First-principles data

crystal  space group  system  functional  result  experiment
tetragonal Mo2Zr  I4_1/amd  V_Zr× defect, under -0.8% of biaxial strain in the (001) plane, 24-atom cell  r2SCAN meta-GGA  near-Fermi-level density of states (DOS, window half-width ≈ 0.4 eV) 0.814 states/eV per atom  -
TiW4  R-3m  -  GGA-PBE  unit-cell edge length a 4.483 Å; lattice parameter c 13.82 Å; density ρ 16.22 g/cm^3; average distance from each atom to its closest neighbor 2.731 Å; shortest nearest-neighbor distance 2.726 Å  -
hexagonal MoVN2  P-6m2  Vac_V× defect, 32-atom cell, from the pure elements  PET-OMAD-S (machine-learned potential)  E_form 3.3 eV  -
monoclinic Sn3SSe5  Cm  two-dimensional structure, 2 layers  HSE06@PBE  calculated band gap 1.4 eV  bulk Sn3SSe5 (alloy, P-3m1): optical gap 1.41 eV (300 K, piezoreflectance)